At the r²SCAN level, Zn2GaPN4 in No. 82 ((001) in-plane biaxial strain of +3%) (remark: without LO-TO splitting) shows a highest Γ-point phonon frequency of 863 cm^-1.
At the HSE level, Sr2CuAl in R3m shows a heat of formation of -0.12 eV atom⁻¹.
According to HSE, ordered In0.25Al0.75P0.5Sb0.5 in No. 160 ((0001) in-plane biaxial strain of +1%) has a lowest Γ-point phonon frequency excluding acoustic modes (imaginary reported as negative) of 46.18 cm^-1.
At the PET-OMat-S (machine-learned potential) level, VW2MoSi8 in No. 123 shows a G_H of 153.8 GPa, a Hill Young's modulus E_H of 366.9 GPa, an elastic stiffness constant C11 of 338.1 GPa, an elastic stiffness constant C12 of 142.7 GPa, an elastic stiffness constant C13 of 100.5 GPa and an elastic stiffness constant C33 of 433.3 GPa.
At the GGA-PBEsol level, Pd2AgAl in P4/mmm shows a Debye temperature from elastic constants of 327.7 K.
According to WC, Ti3Pt2Au in No. 123 has a density of electronic states g(E) within roughly 0.2 eV on either side of the Fermi level of 1.226 states/eV per atom.
At the r²SCAN level, L10 VPt shows a unit-cell edge length a of 2.685 angstrom, a lattice parameter c of 3.884 angstrom, a density ρ of 14.59 g/cm³, a ⟨d_NN⟩ of 2.685 angstrom and an average distance from V to its 12 nearest neighbors of 2.705 angstrom. Experiment gives it a = 2.694, c = 3.88 Å (diffraction).
According to PET-OMAD-S (machine-learned potential), GaSb2BAs4 in No. 156 (in the unit cell of GaAl2BAs4) has a lowest Γ-point phonon frequency excluding acoustic modes (imaginary reported as negative) of -45.98 cm^-1.
According to GGA-PBEsol, ordered Pd4AuAl0.5In0.5 in No. 2 has a heat of formation of -0.38 eV atom⁻¹.
At the GGA-PBEsol level, Sr4GeS5 in I4 shows an effective mass of electrons of 0.44 m_e.
According to PET-OMat-S (machine-learned potential), manganese disilicide (MnSi2) in No. 123 has a volume of 13.0 A^3/atom.
According to HISS, NiZnTe in No. 129 has a theoretical energy band gap of 0.00 eV.
According to BEEF-vdW, YRhPdIn in No. 216 has a density of electronic states g(E) within roughly 0.2 eV on either side of the Fermi level of 0.709 states/eV per atom and an average Fermi velocity of 4.715 10⁵ m/s.
At the GGA-PBEsol level, SrAl2Te4 in I422 (-2.25% biaxial strain in the (001) plane) shows a strain-induced change in total energy of 5.740 meV/atom and an avg. in-plane stress (+ = tension) of -1.318 GPa.
At the BEEF-vdW level, W4AlC2As in No. 187 shows a heat of formation of 0.14 eV atom⁻¹.
According to GGA-PBEsol, Cs3ZnF6 in No. 2 has a density ρ of 4.758 g/cm³, a ⟨d_NN⟩ of 2.254 angstrom, a unit-cell edge length a of 6.477 angstrom, a b lattice parameter of 6.485 angstrom, a lattice parameter c of 6.618 angstrom and an average distance from the Cs site to its 6 nearest neighbors of 2.994 angstrom.